First-principles data

Compound & Space group & Case & Functional & Remark & Result & experiment \\
\hline
double perovskite Pb$_2$MgTeO$_6$ & R-3 & - & HSE & - & theoretical E$_g$ (direct) 4.34 eV & - \\
UTaO5F & P21/c & - & HSE & - & theoretical E$_g$ (direct) 3.93 eV & - \\
Pa$_3$Sc & Pm-3m & (100) surface & GGA-PBE & - & γ$_{surf}$ 1.61 J/m2 & - \\
potassium nitrite & P2$_1$/c & - & r2SCAN+rVV10 & - & mass per unit volume 2.31 g/cm^3; cohesive energy E$_c$ 3.88 eV/atom & KNO2 (phase not stated): density = 1.92 g/cm³ (298 K) \\
dilute Pb in Ir (675 °C, −0.5 GPa) & - & - & GGA-PBEsol & positive pressure is hydrostatic tension & vacancy–solute binding energy 0.809 eV; relaxation volume per solute atom 7.14 Å³; attempt frequency 1.91 THz & - \\
Ru$_{2}$PrP$_{2}$ & I4/mmm & - & r²SCAN & 4f moments left out & net magnetization 0.00 Bohr magnetons per atom & - \\
BaAcGaO4 & I4mm & - & r²SCAN & - & bulk modulus K 135 GPa & - \\
LiCa & Pm-3m & (221) surface & r2SCAN+rVV10 & - & WF 2.90 eV & - \\
ScMo$_6$S$_8$ & P-1 & - & r²SCAN & - & formation energy per atom -1.02 eV/atom & - \\
BaYS$_2$ & R-3m & - & r²SCAN & - & surface energy of the most stable facet and termination 0.54 J/m2; work function of the most stable termination of the lowest-energy surface 1.76 eV & - \\
CsBaScGe$_2$O$_7$ & P-1 & - & r²SCAN & - & formation energy per atom -2.57 eV/atom & - \\
PdAu & Pmma & - & r²SCAN & - & mass per unit volume 15.52 g/cm^3; cohesive energy E$_c$ 3.84 eV/atom; electronic density of states at the Fermi level N(E$_F$) 0.56 per eV per atom & - \\
gallium dichloride & Pnna & - & HSE & - & theoretical E$_g$ 4.84 eV & - \\
LiPaN$_2$ & Fm-3m & (111) surface & r2SCAN+rVV10 & - & γ$_{surf}$ 1.11 J/m2 & - \\
−1.5%-strained Si(111) with a 1:1:1 mixed CH$_3$/H/I termination & - & - & GGA-PBEsol & counted from the hydrogen-terminated face & Δ(surface stress) -0.0606 N/m & - \\
zinc-blende GaP & F-43m & (110) surface & HSE06, with the vacuum from r2SCAN+rVV10 & - & E$_{vac}$ − E$_{VBM}$ (HSE06) 5.74 eV; HSE06 electron affinity 3.49 eV & ionisation energy = 6.01 eV ((110) face), electron affinity = 3.45 eV (single crystal, (110) face, cleaved surface, approximate preliminary value, photoemission) \\
LuMo$_2$CN$_2$ & P6$_3$/mmc & - & r²SCAN & - & atomic volume 10.9 Å³ per atom & - \\
HgAlP$_3$O$_9$ & P-6c2 & - & r²SCAN & - & atomic volume 13.2 Å³ per atom & - \\
Σ5(310) Cu boundary containing Nb solute & - & - & PBE & - & mean solute segregation energy -1.22 eV per solute; embrittlement potency -0.954 eV per solute; segregation energy for the most loosely bound solute -1.22 eV; GB excess volume 0.983 angstrom & - \\
TlGeCl$_7$ & P-3 & - & vdW-DF-cx & - & formation energy per atom -0.94 eV/atom & - \\
BaNiGa & Pnma & - & r²SCAN & - & formation energy per atom -0.38 eV/atom & - \\
Si: the Si(001) surface with 1 As, 2 Cl and 2 H added, structure 8a2f9e & - & - & PBEsol & - & net change in energy since the start -3.74 eV & - \\
zirconium nitride bromide & Pmmn & - & HSE06+D3 & - & atomic volume 20.7 Å³ per atom & volume = 21.37 Å³/atom (diffraction) \\
KHf$_2$N$_3$ & P-3m1 & - & r2SCAN+rVV10 & - & formation energy per atom -1.68 eV/atom & - \\
BaLuInTe$_4$ & Pmc2$_1$ & - & r2SCAN+rVV10 & - & mass per unit volume 6.62 g/cm^3; cohesive energy E$_c$ 4.08 eV/atom & - \\
MgSi$_2$B$_2$O$_8$ & Pnma & - & r²SCAN & - & mass per unit volume 3.01 g/cm^3; cohesive energy E$_c$ 6.38 eV/atom & - \\
TbCoGe$_3$ & Cmmm & - & r²SCAN & - & atomic volume 17.9 Å³ per atom & - \\
half-Heusler ZrNiSi & - & - & r²SCAN & - & atomic volume 16.2 Å³ per atom & - \\
rhombohedral chromium(III) chloride & R-3 & - & r2SCAN+rVV10 & the magnetic order is undecided & net magnetization 0.75 Bohr magnetons per atom & saturation moment per atom = 0.72 μB (in a saturating field, magnetometry) \\
PaIn3 & Pm-3m & (111) surface & r2SCAN+rVV10 & - & WF 3.91 eV & - \\
LaRe$_4$Al$_8$ & I4/mmm & - & GGA-PBE & - & atomic volume 16.8 Å³ per atom & - \\
RhPt$_5$Sn$_2$ & I4mm & (105) surface & r²SCAN & - & γ$_{surf}$ 1.62 J/m2 & - \\